Calculated properties

Compound	Space group	Functional	V/N [Å3/atom]	lab value
Ti$_2$ReRu	Fm-3m, no. 225	PET-OMat-S (machine-learned potential)	14.9	-
AgB	P6$_3$/mmc, no. 194	SevenNet-0 (machine-learned potential)	12.8	-
CaFCl	P3m1	DFT-LDA	18.8	CaFCl (P4/nmm): volume = 17.23 Å³/atom (diffraction)
HfZr$_3$Au$_6$In$_6$	I-42m, no. 121	PET-MAD-S 1.6 (machine-learned potential)	19.9	-
chalcopyrite CdGeAs2	I-42d	MACE-MPA-0 (machine-learned potential)	26.3	-
HfPbGeSiO$_8$	P-1, no. 2	DFT (PBE)	11.3	-
Mg$_6$Sb$_3$As	R-3m, no. 166	r2SCAN meta-GGA	27.4	-
MgAg	R-3m, no. 166	DFT-LDA	17.4	MgAg (Pm-3m): volume = 16.85 Å³/atom (diffraction)